DFT results

According to SevenNet-0 (machine-learned potential), a neutral Al vacancy in Zr3CuAl3Ge2 (P-62m) (27-atom cell, from the pure elements) has a ΔEf of 1.2 eV.
According to optPBE-vdW, Ca4Pd2N (#139) has an average DOS within approximately ±0.4 eV of the Fermi level of 0.438 states/eV per atom.
According to r²SCAN, the Y2BiSbO8 (010) surface (#65) (7.2 Å film) has a valence band maximum below the vacuum level of 7.5 eV.
According to DFT-LDA, the (110) surface of Y4ScCu5 (P4/mmm) (4.8 Å film) has an E_vac − EF of 3.4 eV.
According to DFT-LDA, potassium incorporated on the strontium sublattice (K_Sr) (next to 5 F and 4 O) in Sr2MnO3F (#129) (25% K) (remark: not the ground state) has an average DOS within approximately ±0.4 eV of the Fermi level of 0.190 states/eV per atom, a spin polarization ratio near the Fermi energy of 38.02 %, a net spin magnetic moment per cell of 6.834 Bohr magnetons and a maximum local spin moment of 3.041 Bohr magnetons.
At the MACE-MPA-0 (machine-learned potential) level, SrCo2PAs (I4mm) shows a lowest Γ-point phonon frequency excluding acoustic modes (imaginary reported as negative) of 101.3 cm-1.
According to GGA-PBEsol, cesium incorporated on the barium sublattice (Cs_Ba) in NaBa3RuO6 (#167) (1 in 12) (remark: not the ground state) has a calculated max. energy gap near EF of 0.328 eV and a calculated energy gap between occupied and unoccupied states of 0.000 eV.
At the GGA-PBEsol level, the VCr2Mn (100) surface (#139) (10.0 Å film) shows an E_vac − EF of 4.9 eV.
At the r2SCAN+SOC level, a neutral gold-on-platinum antisite defect (Au_Pt) (next to 2 Au and 10 Pt) in Pt8Au (#139) (27-atom cell) shows an average DOS within approximately ±0.4 eV of the Fermi level of 1.214 states/eV per atom.
At the GGA-PBEsol level, a (110)-cut slab of CoPt2Cu (about 8 Å thick) shows a magnetic moment per atom of 0.7 μB per atom.
At the HSEsol level, Zr4WZn3 (P4/mmm) shows a calculated energy band gap of 0.0 eV.
According to GGA-PBEsol, MgSc2Mn (P4/mmm) has a magnetic moment per atom of 0.2 μB per atom.
According to HSE, HfSnS2 (#166) has an average DOS within approximately ±0.4 eV of the Fermi level of 0.387 states/eV per atom.
At the GGA-PBEsol level, the Ta4CN (010) surface (#12) (7.7 Å film) shows a surface formation energy of 3.5 J/m^2.
At the GGA-PBEsol level, the HfTa5Mn6 (010) surface (#65) (6.5 Å film) shows a calculated energy band gap of 0.0 eV.
At the HISS level, the (100) surface of Ta4FeCo (I422) (9.0 Å film) shows an E_vac − EF of 3.4 eV.
At the r²SCAN level, a neutral indium-on-arsenic antisite defect (In_As) in In3AlN3As (#6) (32-atom cell) shows an average DOS within approximately ±0.4 eV of the Fermi level of 0.069 states/eV per atom.
At the TASK level, the MgSiO3 post-perovskite (110) surface (10.3 Å film) shows a valence band maximum below the vacuum level of 6.1 eV.
According to HSE, a neutral gallium monovacancy (V_Ga) in La3Zn2Ga (#65) (24-atom cell) has an average DOS within approximately ±0.4 eV of the Fermi level of 0.804 states/eV per atom.
According to r²SCAN, the (11-20) surface of CrN2 (P-6m2) (6.7 Å film) (remark: doubtful) has a surface formation energy of 2.5 J/m^2.
According to r²SCAN, a neutral strontium-on-palladium antisite defect (Sr_Pd) in SrHfPd2 (#123) (32-atom cell) has an average DOS within approximately ±0.4 eV of the Fermi level of 0.588 states/eV per atom.
At the r²SCAN level, Ni4SnSiO8 (F-43m) shows a Voigt–Reuss–Hill shear modulus of 67.60 GPa, a Young's modulus (Voigt–Reuss–Hill average) of 182.1 GPa, a maximum local spin moment of 1.657 Bohr magnetons, a ΔH_mix relative to Ni2SiO4 (Fd-3m) and Ni2SnO4 (Fd-3m) of 22.64 meV atom⁻¹, a Hill-averaged Poisson ratio of 0.347 and a vL (polycrystal) of 6.987 km s⁻¹.
According to r2SCANh, LiCaMgSiN3 (#12) has a calculated max. energy gap near EF of 4.204 eV and a calculated energy gap between occupied and unoccupied states of 4.204 eV. When LiCaMgSiN3 (C2/m) is measured, the band gap is 4.6 eV (powder, doped, UV/vis reflectance edge).
According to vdW-DF-C09, the HfPt2Si2 (100) surface (#139) (3.9 Å film) has an E_vac − EF of 4.6 eV.